First-principles data

Cd3SSeTe [Imm2], (100) face, 8.9 Å film by DFT (PBEsol) -> ionization potential (IP) 5.47 eV
GeSSe [#10], sheet, 1 layer thick by PBE+D3 -> ionization potential (IP) 5.56 eV
ZnCl$_2$ (100) surface [#33], 6.4 Å thin film by TPSS -> ionization potential (IP) 7.49 eV
ordered GeS$_{0.5}$Se$_{0.5}$ [#26], sheet, 1 layer thick by HSE06@PBE -> ionization potential (IP) 4.82 eV; vs observed: GeS0.5Se0.5 (alloy, Pnma): ionisation energy = 5.6 eV (XPS)
GaAlAs2 [Cm], (010) surface, 8.0 Å film by DFT (PBEsol) -> ionization potential (IP) 5.20 eV
RbGaF$_4$, (100) film, around 7 Å in thickness, indices relative to the ordered structure's axes, outermost F exchanged for H by DFT (PBE) -> ionization potential (IP) 7.25 eV
beta-InSe, sheet, 1 layer thick by DFT-LDA -> ionization potential (IP) 6.23 eV
CdSnO$_3$ (001) surface [#12], 14.1 Å thin film by DFT (PBE) -> ionization potential (IP) 6.91 eV
1T-HfSe2 [P-3m1], sheet, 4 layers by DFT-LDA -> ionization potential (IP) 5.62 eV
CuPt-ordered In$_{0.5}$Ga$_{0.5}$As (11-20) surface [#160], 8.4 Å thin film by PBE+D3 -> ionization potential (IP) 4.95 eV
ordered InSe$_{0.5}$S$_{0.5}$ [#164], sheet, 2-layer by r2SCAN+D4 -> ionization potential (IP) 6.21 eV
HfGeTe$_4$ (110) surface [#36], 3.8 Å thin film by HSE06@PBE -> ionization potential (IP) 5.43 eV
ordered In$_{0.5}$Al$_{0.25}$Ga$_{0.25}$Se$_{0.5}$Te$_{0.5}$, sheet by SCAN -> ionization potential (IP) 5.23 eV
CsBrF$_6$ (11-20) surface [#148], 8.0 Å thin film by DFT (PBE) -> ionization potential (IP) 8.31 eV
Bi$_2$S$_3$ [#166], sheet, 1 layer thick by r2SCAN+rVV10 -> ionization potential (IP) 6.65 eV
ordered HgSe$_{0.5}$Te$_{0.5}$ (11-20) surface [#156], 9.1 Å thin film by r2SCAN meta-GGA -> ionization potential (IP) 5.52 eV
ordered WSe$_{0.5}$Te$_{1.5}$ [#6], sheet, 1 layer thick by PBE+D3(BJ) (remark: doubtful) -> ionization potential (IP) 4.42 eV
cinnabar CdTe [P3121], (10-10) surface, 9.1 Å film by PBE+D3 -> ionization potential (IP) 4.89 eV; vs observed: CdTe (F-43m): ionisation energy = 5.8 eV
BP, (110) film, roughly 10 Å in thickness, outermost P sites occupied by As by vdW-DF-cx -> ionization potential (IP) 5.29 eV
Sb4Se3Te3 [C2/m], (010) surface, 4.2 Å film by HSE06 hybrid DFT -> ionization potential (IP) 5.59 eV
ordered Sn$_{0.5}$Ge$_{0.5}$O$_2$ (010) surface [#65], 13.1 Å thin film by DFT (PBEsol) -> ionization potential (IP) 7.48 eV
ordered In$_{0.5}$Ga$_{0.5}$P$_{0.5}$As$_{0.5}$ (11-20) surface [#156], 4.1 Å thin film by PBE+D4 -> ionization potential (IP) 5.50 eV
Mg2ZnO3, (001) film, about 9 Å thick ({110} on the underlying cubic axes) by DFT-LDA -> ionization potential (IP) 4.30 eV
chalcopyrite MgSiP$_2$ (110) surface, 8.1 Å thin film by HSE06@PBE -> ionization potential (IP) 5.86 eV